First-principles data

TaWS<sub>3</sub>Te in P3m1, trigonal | PBE | electronic DOS in a window of about ±0.2 eV centered on the Fermi energy: 0.424 states/eV per atom
SnSi<sub>3</sub>CGe<sub>3</sub> in Pm, monoclinic, (001) biaxial strain, ε = +1% | PBEsol | average volume per atom: 20.0 A^3/atom
Cs<sub>2</sub>Ge<sub>2</sub>Br<sub>3</sub>I<sub>3</sub> in Cm, monoclinic, -3.6% (001) biaxial strain, out-of-plane dimension fixed | PBEsol | half-trace of the in-plane stress tensor (compression negative): -1.965 GPa
metallic silver in Im-3m, cubic | MACE-MPA-0 (machine-learned potential) | C<sub>11</sub>: 76.21 GPa | C<sub>12</sub>: 81.26 GPa | C<sub>44</sub>: 56.65 GPa
β-trisilicon tetranitride, +2.4% axial strain in the [11-20] direction | PBEsol | calculated minimum direct band gap: 4.425 eV [experiment: unstrained Si3N4 (γ, spinel, Fd-3m): band gap = 5.05 eV (direct)]
GeSi<sub>3</sub>O<sub>8</sub> in C2, monoclinic | PBEsol | average volume per atom: 14.8 A^3/atom
Pb<sub>2</sub>SSe in P4/mmm, tetragonal | LDA | Voigt–Reuss–Hill shear modulus: 35.85 GPa | Hill Young's modulus E<sub>H</sub>: 90.06 GPa | total energy with respect to the C2/m structure: 6.51 meV per atom | VRH Poisson's ratio: 0.256 | longitudinal acoustic velocity (polycrystalline average): 3.598 km s⁻¹ | aggregate shear-wave velocity V<sub>S</sub>: 2.060 km s⁻¹
niobium-three-tin in Pm-3m, cubic, (111) biaxial strain, ε = -0.5% | PBE | calculated band-gap energy: 0.00 eV [experiment: unstrained Nb3Sn (A15, Pm-3n): band gap = 0 eV (a metal, no gap)]
TaNbZr2Si4 in Pmmm, at 2.5 GPa | PBEsol | average volume per atom: 16.1 A^3/atom
SnGe5 in P3m1 | TPSS | average volume per atom: 25.7 A^3/atom
Zn<sub>2</sub>SSe in R3m, rhombohedral | PBEsol | formation enthalpy: -0.73 eV atom⁻¹
MoAlN in P4/nmm, tetragonal | PBE | electronic DOS in a window of about ±0.2 eV centered on the Fermi energy: 0.437 states/eV per atom
Mg<sub>4</sub>Hf<sub>2</sub>SnSiN<sub>8</sub> in P1, triclinic | SevenNet-0+D3(BJ) (machine-learned potential) | lowest q = 0 optical phonon frequency ν<sub>opt</sub> (minus sign if imaginary): 101.8 cm^-1
L21 TmAg2In | PBEsol | magnetization M: 0.35 μB/atom
Cd2STe in P3m1 | HSE06 | calculated minimum direct band gap: 0.938 eV
HgCdSTe in R3m, rhombohedral, (10-10) biaxial strain, ε = -0.75% | LDA | strain energy per atom: 0.580 meV per atom | half-trace of the in-plane stress tensor (compression negative): -0.464 GPa
quartz (silicon(IV) oxide) in P3<sub>1</sub>21, trigonal, +2.4% (0001) biaxial strain, out-of-plane dimension fixed | HSE06@PBE | calculated band-gap energy: 7.53 eV [experiment: unstrained SiO2 (P3121): band gap = 8.6 eV (XPS valence edge plus core-level electron energy loss onset)]
SnGe<sub>3</sub> in P3m1, trigonal, +1.6% (0001) biaxial strain, out-of-plane dimension fixed | PBEsol | average nearest-neighbor distance: 2.536 Å | shortest Sn nearest-neighbour distance: 2.616 Å | first-shell Sn bond distance (max.): 2.668 Å
Sn3GeO8 in C2/m, +3% biaxial strain in the (001) plane | revTPSS | calculated band-gap energy: 0.75 eV
FePtPd<sub>2</sub> in F-43m, cubic | r2SCAN | magnetization M: 1.04 μB/atom
BaAlSiH in P3m1, trigonal, (0001) biaxial strain, ε = -2.4% | PET-MAD-S 1.6 (machine-learned potential) | average volume per atom: 20.6 A^3/atom
PtNiSi in F-43m, cubic | PBE | formation enthalpy: -0.19 eV atom⁻¹
Sn2Si6C7Ge in P3m1, +1.6% biaxial strain in the (0001) plane | PBE | lattice parameter a: 3.339 Å | lattice parameter c: 22.11 Å | ρ<sub>calc</sub>: 4.376 g/cm³ | average nearest-neighbor distance: 1.978 Å | shortest Ge nearest-neighbour distance: 2.292 Å | first-shell Ge bond distance (max.): 2.409 Å
WAs<sub>2</sub>O<sub>7</sub> in P2<sub>1</sub>/c, monoclinic, (010) biaxial strain, ε = +2.4% | LDA | first-shell As bond distance (max.): 2.367 Å | strain along the (010) plane normal: -2.649 %